Simulation summary

Calculations on a 2D form of TiVSe$_2$Te$_2$ (isotropic in-plane strain of +1%) with GGA-PBE yield a density of states within about 0.2 eV of the Fermi energy of 0.515 states/eV per atom, a spin polarization ratio near the Fermi energy of 49.99 % and a highest spin moment of any atom of 1.203 μ_B.

Calculations on NbPtAl$_2$ [I-4m2, #119] with LDA (VWN) yield a density of states within about 0.2 eV of the Fermi energy of 0.773 states/eV per atom and a ⟨v$_F$⟩ of 3.283 10⁵ m/s.

With LDA, we obtain for ordered Ti$_{0.5}$Hf$_{0.5}$WSi$_2$ [Pmm2, #25] (under biaxial strain of +2.4% in the (001) plane) a density of states within about 0.2 eV of the Fermi energy of 0.429 states/eV per atom, a strain energy per atom of 18.31 meV atom⁻¹ and an average in-plane stress (tensile positive) of 7.665 GPa.

With PBE+D3(BJ), we obtain for TiGeS₃Se [No. 156] a density of states within about 0.2 eV of the Fermi energy of 0.135 states/eV per atom.

With vdW-DF2, we obtain for vanadium oxymonochloride (VOCl) [Pmmn, #59] (under biaxial strain of -2.4% in the (001) plane) a density of states within about 0.2 eV of the Fermi energy of 0.645 states/eV per atom, a spin polarization ratio near the Fermi energy of 100 %, a highest spin moment of any atom of 1.950 μ_B, a strain energy per atom of 11.10 meV atom⁻¹ and an average in-plane stress (tensile positive) of -4.374 GPa. Experiment gives VOCl (Pmmn) an ordered moment of 1.3 μB (for V, roughly, at 2 K, by neutron diffraction, on a powder).

Calculations on YGa$_2$ [P6/mmm, #191] (+3% [0001] uniaxial strain) with r²SCAN yield a density of states within about 0.2 eV of the Fermi energy of 0.365 states/eV per atom, a ⟨v$_F$⟩ of 6.807 10⁵ m/s and a strain energy per atom of 7.165 meV atom⁻¹.

Calculations on rock-salt titanium(III) nitride [Fm-3m, #225] with GGA-PBE yield a density of states within about 0.2 eV of the Fermi energy of 0.426 states/eV per atom and a ⟨v$_F$⟩ of 6.993 10⁵ m/s.

Calculations on ordered TaAs$_{0.5}$P$_{0.5}$ [Imm2, #44] (under biaxial strain of -1.5% in the (001) plane) with LDA yield a density of states within about 0.2 eV of the Fermi energy of 0.140 states/eV per atom.

With optB88-vdW, we obtain for a 2D form of TiSSe a density of states within about 0.2 eV of the Fermi energy of 0.253 states/eV per atom.

Calculations on tantalum digermanide (TaGe$_2$) [P6$_2$22, #180] (+1.5% [0001] uniaxial strain) with GGA-PBEsol yield a density of states within about 0.2 eV of the Fermi energy of 0.404 states/eV per atom and a σ (uniaxial, tension positive) of 5.721 GPa.

Calculations on AlW$_2$Mo$_3$ [Pm, #6] (under biaxial strain of +2% in the (100) plane) with GGA-PBEsol yield a density of states within about 0.2 eV of the Fermi energy of 0.576 states/eV per atom, a strain energy per atom of 16.79 meV atom⁻¹ and an average in-plane stress (tensile positive) of 8.693 GPa.

Calculations on Mn$_2$FeNi$_3$ [Pmmm, #47] with LAK yield a density of states within about 0.2 eV of the Fermi energy of 0.466 states/eV per atom, a spin polarization ratio near the Fermi energy of -40.74 % and a highest spin moment of any atom of 3.505 μ_B.

Calculations on a 2D form of NbMoS$_4$ with WC yield a density of states within about 0.2 eV of the Fermi energy of 0.485 states/eV per atom.

With GGA-PBE, we obtain for B1 chromium(III) nitride (remark: not the ground state) a density of states within about 0.2 eV of the Fermi energy of 1.167 states/eV per atom, a ⟨v$_F$⟩ of 2.141 10⁵ m/s, a spin polarization ratio near the Fermi energy of 71.51 % and a highest spin moment of any atom of 2.300 μ_B. In experiments on it, the ordered moment is 2.4 μB (for Cr, in the orthorhombic phase below the Néel point, by neutron diffraction).

With GGA-PBE, we obtain for BaCuRuAs$_2$ [I-4m2, #119] (under biaxial strain of +1.5% in the (001) plane, other dimensions fixed) a density of states within about 0.2 eV of the Fermi energy of 0.743 states/eV per atom, a strain energy per atom of 4.141 meV atom⁻¹ and an average in-plane stress (tensile positive) of 2.122 GPa.

With vdW-DF, we obtain for AlVO$_3$ [Pm-3m, #221] a density of states within about 0.2 eV of the Fermi energy of 0.586 states/eV per atom, a spin polarization ratio near the Fermi energy of 100 % and a highest spin moment of any atom of 2.410 μ_B.

With revPBE+D3(BJ), we obtain for ordered In$_{0.5}$GaAl$_{0.5}$Se$_3$ [R3, #146] (remark: doubtful) a density of states within about 0.2 eV of the Fermi energy of 0.012 states/eV per atom.

Calculations on ordered Ge$_{0.25}$Si$_{0.75}$C [Pmm2, #25] (under biaxial strain of -1% in the (001) plane) with GFN1-xTB (tight binding) (remark: doubtful: it relaxed to a cell whose proportions differ from the given one's by over 8%) yield a density of states within about 0.2 eV of the Fermi energy of 0.254 states/eV per atom, a strain energy per atom of 2.571 meV atom⁻¹ and an average in-plane stress (tensile positive) of -2.926 GPa.

Calculations on Hf$_2$Zr$_2$NbN$_5$ [Cm, #8] with r²SCAN yield a density of states within about 0.2 eV of the Fermi energy of 0.248 states/eV per atom.

Calculations on Cu$_3$Bi [Fm-3m, #225] with GGA-PBEsol yield a density of states within about 0.2 eV of the Fermi energy of 0.339 states/eV per atom and a ⟨v$_F$⟩ of 7.819 10⁵ m/s.

With r²SCAN, we obtain for IrCuAl$_4$ [I422, #97] a density of states within about 0.2 eV of the Fermi energy of 0.344 states/eV per atom.

With vdW-DF-cx, we obtain for delta-niobium(III) nitride a density of states within about 0.2 eV of the Fermi energy of 0.490 states/eV per atom.

Calculations on titanium monoaluminide (TiAl) [P-6m2, #187] with AM05 yield a density of states within about 0.2 eV of the Fermi energy of 1.216 states/eV per atom, a ⟨v$_F$⟩ of 3.018 10⁵ m/s and a highest spin moment of any atom of 0.000 μ_B.

With PW91, we obtain for SrAg$_2$ [Imma, #74] (under biaxial strain of +3% in the (001) plane) a density of states within about 0.2 eV of the Fermi energy of 0.394 states/eV per atom.